Calculated properties

At the Stillinger-Weber (force field) level, monoclinic ordered Cd<sub>0.5</sub>Zn<sub>0.5</sub>S<sub>0.125</sub>Te<sub>0.875</sub> (Cm) (+1% isotropic strain within the (100) plane) shows a volume of 30.1 Å³/atom.
According to GGA-PBEsol, orthorhombic Ca<sub>2</sub>BiNbO<sub>6</sub> (Pmm2) has a volume of 16.3 Å³/atom.
At the PET-OMAD-S (machine-learned potential) level, Si2CGe (P-4m2) (-1% biaxial strain in the (001) plane) shows a volume of 14.8 Å³/atom.
According to GFN1-xTB (tight binding), trigonal ordered In<sub>0.5</sub>Ga<sub>0.25</sub>Al<sub>0.25</sub>N (P3m1) (P3m1 ordering, 30% unlike pairs) has a volume of 14.9 Å³/atom.
At the GGA-PBE level, rhombohedral germanium telluride shows a volume of 28.7 Å³/atom. When GeTe (Fm-3m) is measured, the volume is 26.81 Å³/atom (diffraction).
At the LAK level, CdSiNSb (P3m1) (at 0.5 GPa) shows a volume of 22.0 Å³/atom.
According to r2SCAN meta-GGA, monoclinic Ti<sub>4</sub>FeS<sub>8</sub> (C2/m) (at 2.5 GPa) has a volume of 16.5 Å³/atom. Experiment gives Ti4FeS8 (C2/m) at ambient pressure a volume of 17.82 Å³/atom (diffraction).
At the DFT-LDA level, trigonal stannous chloride (P-3m1) shows a volume of 27.2 Å³/atom. As measured, SnCl2 (Pnma) has a volume of 26.49 Å³/atom (diffraction).
At the GGA-PBE level, antiferroelectric orthorhombic lead hafnate ([010] axis strained uniaxially by -1%) shows a volume of 14.3 Å³/atom. Experiment gives unstrained PbHfO3 (Pbam) a volume of 13.97 Å³/atom (diffraction).
At the PET-OMat-S (machine-learned potential) level, monoclinic RuNiSi<sub>2</sub> (P2<sub>1</sub>) shows a volume of 12.3 Å³/atom.
According to r2SCAN meta-GGA, tetragonal SrPbTi<sub>2</sub>O<sub>6</sub> (P4/mmm) (+1.5% isotropic strain within the (001) plane) has a volume of 12.3 Å³/atom.
According to GGA-PBE, monoclinic ZnAl (Cm) (+0.5% isotropic strain within the (001) plane) has a volume of 16.0 Å³/atom.